First-principles data

| Crystal | Symmetry | Case | Functional | Remark | Formation energy [eV per atom] | expt. |
|---|---|---|---|---|---|---|
| Ag8Sn3 | C2/m, monoclinic | - | HSE06 | - | 0.0 | - |
| Sr2ZrPbO6 | P21/c | - | LDA | doubtful: it includes the strain energy of another functional's geometry | -3.0 | - |
| BaSrY2O5 | P-1, triclinic | ordering with P-1 symmetry, 100% of pairs unlike | TM | doubtful: it includes the strain energy of another functional's geometry | -3.2 | - |
| Na2HCl | P4/mmm | - | HSE06 | - | -1.0 | - |
| Sc2Ti2WAl3 | I-4m2, tetragonal | - | PBEsol | - | -0.3 | - |
| MgHg4S4Te | I-4m2, tetragonal | - | WC | doubtful: it includes the strain energy of another functional's geometry | -0.4 | - |
| Mo3TaSe8 | P-3m1, trigonal | - | MS-B86bl | doubtful: it includes the strain energy of another functional's geometry | -0.4 | - |
| CaBiF6 | C2/m | - | r2SCAN+D3(BJ) | - | -2.9 | - |
| Pd2NiPtGe2 | P-4m2 | - | LDA | doubtful: it includes the strain energy of another functional's geometry | -0.5 | - |
| La2Mo2C3 | C2/m | - | LDA | doubtful: it includes the strain energy of another functional's geometry | -0.2 | - |
| Sr2FePbO6 | I4/m, tetragonal | - | PBEsol | not the ground state | -1.9 | - |
| Fe5Mn3 | I4/mmm, tetragonal | - | BLYP | doubtful: it includes the strain energy of another functional's geometry | 0.1 | - |
| Sn4PtS10 | C2/m, monoclinic | - | r2SCAN+rVV10 | - | -0.6 | - |
| Lu2CS | R-3m | - | PET-MAD-S 1.6 (machine-learned potential) | - | -1.6 | - |
| SrPd2ZnAl | I-4m2, tetragonal | - | r2SCAN | - | -0.7 | - |
| Ce5P4S | Immm | - | PET-OMat-S (machine-learned potential) | - | -1.6 | - |
| La4PtSeS2 | Imma, orthorhombic | ordering with Imma symmetry, 46% of pairs unlike | PET-MAD-S 1.6 (machine-learned potential) | - | -2.1 | - |
| Cd2Zn2S3Se | R3m, rhombohedral | - | HSE06 | - | -0.8 | - |
| BeHgPbSe4 | Ama2, orthorhombic | - | PBEsol | - | -0.2 | - |
| C2H10N2O5 | P21212, orthorhombic | - | LDA | doubtful: it includes the strain energy of another functional's geometry | -1.1 | - |
| SnS (tin(II) sulfide) | Pm-3m, cubic | - | PBEsol | - | -0.2 | SnS (Pnma): formation enthalpy -100 kJ/mol |
| Na2YAsO4 | P2/m, monoclinic | - | HSE06 | doubtful: it includes the strain energy of another functional's geometry | -2.0 | - |
| GdTaO4 (gadolinium tantalate) | I41/a, tetragonal | - | MACE-MPA-0+D3(BJ) (machine-learned potential) | - | -3.4 | - |
| Zr3Pd4P4 | I-42m, tetragonal | - | PET-MAD-S 1.6 (machine-learned potential) | - | -0.9 | - |